Calculated properties

* rutile-type SiO$_2$: HSE06@PBE calculated minimum direct band gap 7.562 eV [observed: optical gap 8.75 eV (single crystal, 290 K, optical absorption threshold)]
* monoclinic AlGaAs$_2$ in Cm: PBEsol a 14.92 angstrom, lattice constant b 4.013 angstrom, c 6.942 angstrom, density 4.452 g/cm^3, mean NN distance 2.458 angstrom, conventional unit-cell parameter β 117.7 °
* beta-Si$_3$N$_4$, (0001) slab, 7.3 Å slab: PBEsol ionization energy 5.71 eV
* rhombohedral Y$_2$O$_3$ in R$\bar{3}$c, (0001) slab, 5.0 Å slab: PBE surface energy 1.26 J/m2 [observed: Y2O3 (cubic, Ia-3): mean surface energy 1.66 J/m² (surface enthalpy)]
* cubic BaH$_2$ in Fm$\bar{3}$m: PBEsol a 6.273 angstrom
* rhombohedral CdLi$_4$P$_2$ in R$\bar{3}$m, (11$\bar{2}$0) slab, 8.7 Å slab: PBE ionization energy 4.23 eV
* orthorhombic VTa$_2$C$_3$ in Immm: PBEsol a 3.079 angstrom, lattice constant b 4.362 angstrom, c 9.211 angstrom, density 12.05 g/cm^3, mean NN distance 2.154 angstrom, min. internuclear distance 2.142 angstrom
* rhombohedral Cd$_5$S$_3$SeTe in R3m, (11$\bar{2}$0) slab, 6.4 Å slab: PBEsol ionization energy 5.63 eV
* tetragonal MnNa$_4$N$_2$S in P4/mmm, $\mathrm{V_{Na}}^{0}$ defect (10-fold site), relative to the pure elements, supercell of 32 atoms: PBEsol E$_{form}$ 0.31 eV
* cubic CaCl$_2$ in Fm$\bar{3}$m: MACE-MPA-0 (machine-learned potential) volume per atom 25.6 A^3/atom [observed: CaCl2 (Pnnm): volume 28.09 Å³/atom (diffraction)]
* tetragonal NbN in I4$_1$md, (110) slab, 7.2 Å slab: PBE ionization energy 2.81 eV
* triclinic SiSn in P1, $\mathrm{V_{Sn}}^{0}$ defect (site 1 of 6), calculated in a cell of 24 atoms: PBE calculated HOMO-LUMO gap 0.000 eV
* orthorhombic Zn$_2$Cd$_3$SeTe$_4$ in F222: PBEsol volume per atom 30.2 A^3/atom
* SiSe2 in I-42d, (110) surface, 6.0 Å film: PBE0@PBE conduction band minimum below the vacuum level 3.69 eV
* hexagonal TaSi$_2$: PBEsol a 4.765 angstrom, c 6.555 angstrom [observed: a = 4.782, c = 6.569 Å (CrSi2 type, hexagonal)]
* In4Te2SeS in Cm: PET-MAD-S 1.6+D3(BJ) (machine-learned potential) softest optical mode frequency at q = 0 (negative if unstable) 36.46 cm⁻¹
* monoclinic Al$_3$GaN$_4$ in Cm, (010) slab, 7.8 Å slab: PBE (remark: doubtful: it includes the strain energy of another functional's geometry) surface energy 2.13 J/m2
* trigonal W$_3$ZrHf$_2$N$_6$ in P3: LDA DOS near E$_F$ (about ±0.4 eV) 0.161 states/eV per atom
* trigonal GeSiCSn in P3m1: PBE DOS near E$_F$ (about ±0.2 eV) 0.057 states/eV per atom
* Pt$_2$STe, $\mathrm{V_{S}}^{0}$ defect in a sheet, calculated in a cell of 36 atoms: LDA (remark: doubtful) vacuum work function 4.83 eV
* monoclinic Co$_2$GeSi in P2$_1$, (001) slab, 13.5 Å slab: SevenNet-0 (machine-learned potential) surface energy 1.38 J/m2
* tetragonal Sn$_2$Tl$_3$CsCl$_{12}$ in P$\bar{4}$m2: PBEsol electron effective mass 0.45 m_0
* orthorhombic MgSiN$_2$ in Pna2$_1$, (100) slab, 5.3 Å slab: PBE surface energy 1.68 J/m2
* monoclinic SnGeSiN$_4$ in Pm, $\mathrm{Sb_{Ge}}$ defect (site 1 of 2), 1-in-4 replacement: PBE calculated largest energy gap near the Fermi level 1.109 eV, calculated HOMO-LUMO gap 0.000 eV
* ZnO in F-43m, (110) surface, 8.1 Å film: PBEsol conduction band minimum below the vacuum level 4.78 eV [observed: ZnO (wurtzite, P63mc): electron affinity 4.35 eV]
* orthorhombic Li$_2$NaC$_3$ in Imm2: r2SCAN electron effective mass 0.77 m_0
* rhombohedral SnSb$_2$Te$_4$ in R$\bar{3}$m, nanosheet, 2-layer: rev-vdW-DF2 conduction band minimum below the vacuum level 4.52 eV
* trigonal Bi$_2$AlGa in P3m1, (11$\bar{2}$0) slab, 8.9 Å slab: PBEsol surface energy 0.39 J/m2
* rhombohedral Al$_4$P$_2$AsSb in R3m, (11$\bar{2}$0) slab, 10.0 Å slab: PET-OMAD-S (machine-learned potential) surface energy 0.74 J/m2
* monoclinic NiPdSi$_2$ in P2$_1$/m, (001) slab, 17.8 Å slab: PBE DOS near E$_F$ (about ±0.2 eV) 0.387 states/eV per atom
* gamma-CuTi, (001) slab, 17.8 Å slab: PBEsol vacuum work function 4.19 eV
* half-Heusler PtTiGe in F$\bar{4}$3m, $\mathrm{Ti_{Pt}}^{0}$ defect, relative to the pure elements, supercell of 48 atoms: r2SCAN E$_{form}$ 4.28 eV